Calculated properties

Formula & Symmetry & Case & Method & Remark & Result & experiment \\
\hline
ZnLuRbSe$_{3}$ & Cmcm & - & r²SCANh & - & calculated direct gap E$_{g}$^dir 3.23 eV; calculated energy gap including spin-orbit interaction 3.12 eV; density ρ 5.56 g cm⁻³; energy above the convex hull of competing phases -10 meV/atom & - \\
calcium metagermanate & R$\bar{3}$m & - & DFT-HSE06 & - & V/N 11.3 Å^3/atom & CaGeO3 (Pnma): volume = 10.32 Å³/atom (diffraction) \\
orthorhombic MgGeN2 & Pna21 & - & r²SCAN+rVV10 & - & density ρ 4.44 g cm⁻³; energy above the convex hull of competing phases -258 meV/atom; atomization energy per atom 4.66 eV per atom & density = 4.41 g/cm³ (X-ray density, X-ray powder diffraction) \\
MnMoNb$_{4}$(116) surface & P4/mmm & no spin & DFT-r2SCAN & - & surface energy γ 2.83 J/m2 & - \\
Zn$_{3}$Pd$_{5}$Sr$_{4}$ & Pm & - & r²SCAN, with independent particles & - & extinction coefficient κ of the film at a wavelength of 248 nm 1.64; n (film, λ = 248 nm) 1.01 & - \\
Zn3Mn9O16 & P-4m2 & - & r²SCAN+rVV10 & the magnetic order is undecided & magnetic moment per atom 0.18 Bohr magnetons per atom & - \\
V$_{3}$N$_{2}$ & Pmn2$_{1}$ & - & PBEsol, harmonic & - & lowest Γ-point optical phonon frequency (PBEsol, negative if imaginary) 186 1/cm; ω$_{max}$(Γ) (PBEsol, no NAC) 701 1/cm; minimum phonon wavenumber over wave vectors that double the unit cell (DFT-PBEsol, negative when imaginary) 116 1/cm; most negative phonon frequency (PBEsol, 0 if no imaginary modes) 0 1/cm; maximum phonon frequency (PBEsol) 735 1/cm; ⟨ω$_{ph}$⟩ from PBEsol 400 1/cm & - \\
wurtzite aluminum nitride & P6$_{3}$mc & - & DFT-r2SCAN & - & enthalpy of formation -1.64 eV per atom & formation enthalpy = -318 kJ/mol (hexagonal, 298.15 K) \\